Calculated properties

Within PBE0@PBE, monoclinic SnSi2O6 in C2 ((001) biaxial strain, ε = -1.6%) is found to have a calculated minimum vertical band gap of 6.222 eV. Within r2SCAN, tetragonal Ba2SnTiO6 in P4/mmm (under an applied pressure of 6 GPa) is found to have a calculated minimum vertical band gap of 2.543 eV. Within PBEsol, tetragonal InLiO in P4/mmm ((001) biaxial strain, ε = +0.5%) (remark: without LO-TO splitting) is found to have an ω_max(Γ) of 367 cm-1. As measured, ZnF2 (P42/mnm) has a band gap of 7.0 eV. ZnF2 in P6222 was studied in PBE0@PBE, where its calculated band gap equals 7.5 eV. trigonal Ga3Al3As5P in P3m1 was studied in PBE, where its volumetric mass density equals 4.157 g/cm3, its average nearest-neighbor distance equals 2.458 Å, its a equals 4.031 Å, its cell length c equals 19.75 Å and its mean distance between the phosphorus site and the 4 closest atoms equals 2.427 Å. In experiments on PbTiO3 (P4mm), the volume is 12.66 Å³/atom (90 K, diffraction). Within BLYP, cubic lead titanate (optimization started from an orthorhombic Pmmm cell) is found to have a volume of 13 A^3/atom. Within MACE-MPA-0 (machine-learned potential), KScZr2O6 in Pmm2 is found to have a bulk elastic modulus of 99 GPa. Within SevenNet-l3i5 (machine-learned potential), trigonal CdZrCSe in P3m1 (under uniaxial strain of +1% in the [0001] direction) is found to have an E_strained − E_unstrained of 0.365 meV per atom and a uniaxial stress (tension positive) of 0.495 GPa. Within PBE+D3, Zn2STe in R3m (-0.8% biaxial strain in the (0001) plane) (remark: doubtful: the gap is so narrow that the bands may be inverted) is found to have a directionally averaged hole effective mass (harmonic mean) of 0.177 mₑ. Within PBEsol, tetragonal SrFe2P2 in I4/mmm is found to have an average DOS within approximately ±0.2 eV of the Fermi level of 0.474 states/eV per atom, a direction-averaged Drude plasma frequency of 3.337 eV, an unscreened plasma energy in the basal plane of 3.425 eV, an intraband plasma energy for polarisation parallel to the c axis of 3.155 eV, a ρ_0λ averaged over transport directions of 18.12 10⁻¹⁶ Ω m² and a resistivity–mean free path product in the basal plane of 17.57 10⁻¹⁶ Ω m². Within PBE, rhombohedral Ti5Mn4Bi4 in R3m is found to have an a of 4.468 Å and a cell length c of 43.32 Å. B2NSb in Amm2 was studied in rVV10, where its average DOS within approximately ±0.4 eV of the Fermi level equals 0.374 states/eV per atom. Within r2SCAN, CaGa2SnO6 in R-3 (at 3 GPa) is found to have a volume of 13 A^3/atom. Within r2SCAN+D3(BJ)-ATM, monoclinic W4Se5Te3 in Pm is found to have a directionally averaged hole effective mass (harmonic mean) of 1.079 mₑ. Within r2SCAN+rVV10, hexagonal Ti3Co3SiGe2 in P-62c is found to have an average DOS within approximately ±0.4 eV of the Fermi level of 0.622 states/eV per atom, a degree of spin polarisation around E_F of 2.97 % and a largest atomic spin magnetic moment of 0.694 Bohr magnetons. monoclinic TiNbN2 in C2/m was studied in MACE-MPA-0 (machine-learned potential), where its modulus of rigidity (Hill average) equals 131.1 GPa and its Young's modulus (Voigt–Reuss–Hill average) equals 340.5 GPa.